Cu2FeSnS4 (P-42m): calculated and measured properties

### Lattice constant c
| source | value | notes |
|---|---|---|
| PBEsol | 5.275 Å | calculated |
| r²SCAN | 5.31 Å | calculated |
| expt. | 5.414 Å | diffraction |

### Volume
| source | value | notes |
|---|---|---|
| MACE-MPA-0 (machine-learned potential) | 20.13 Å³/atom | calculated |
| PBEsol | 19.19 Å³/atom | calculated |
| r²SCAN | 19.67 Å³/atom | calculated |
| expt. | 19.84 Å³/atom | diffraction |

### Lattice constant a
| source | value | notes |
|---|---|---|
| PBEsol | 5.379 Å | calculated |
| r²SCAN | 5.448 Å | calculated |
| expt. | 5.414 Å | diffraction |